Calculated properties

[r2SCAN+rVV10] boron monosulfide (P-3m1, No. 164): V/N = 13.9 Å^3/atom
[PET-OMat-S (machine-learned potential)] RbCO3 (R-3c, No. 167), -3.6% biaxial strain in the (11-20) plane: V/N = 20.5 Å^3/atom; vs observed: unstrained RbCO3 (P21/c): volume 15.37 Å³/atom (diffraction)
[DFT (LDA)] tetragonal LaVO4 (I41/amd), at 4.5 GPa: V/N = 14.1 Å^3/atom; vs observed: LaVO4 (P21/c) at ambient pressure: volume 13.91 Å³/atom (diffraction)
[PET-OMat-S (machine-learned potential)] HgHfCl6 (R-3, No. 148), +3% uniaxial strain along [0001]: V/N = 27.3 Å^3/atom
[DFT-r2SCAN] InAl3PAs3 (Pmm2, No. 25), at 2 GPa: V/N = 22.9 Å^3/atom
[DFT-HSE06] Sc6As2PSe3 (C2/m), +2.4% uniaxial strain along [100]: V/N = 20.1 Å^3/atom
[DFT-HSE06] Sr2Ru4Si2AsP (Amm2, No. 38), -3% uniaxial strain along [010]: V/N = 17.9 Å^3/atom
[SOGGA11] YZrCu2Sn2 (P-6m2, No. 187): V/N = 21.9 Å^3/atom
[DFT-HSE06] La2Rh3Ge (R-3m, No. 166), -4.5% biaxial strain in the (0001) plane: V/N = 17.8 Å^3/atom
[DFT-PBEsol] IrAl2 (Immm, No. 71): V/N = 14.0 Å^3/atom
[DFT-r2SCAN] NbCoNiAl (F-43m, No. 216), -1% uniaxial strain along [111]: V/N = 13.2 Å^3/atom
[WC] AuCuIn2Te4 (I-42m): V/N = 30.9 Å^3/atom
[DFT-r2SCAN] Sr4SnAs (Cmcm, No. 63): V/N = 35.8 Å^3/atom
[DFT-PBEsol] GaBAsSb (Pmm2, No. 25), at 6 GPa: V/N = 19.0 Å^3/atom
[MS1] ZrAg2In (P4mm, No. 99): V/N = 19.4 Å^3/atom
[r2SCAN+rVV10] MnCoB (Ima2): V/N = 9.2 Å^3/atom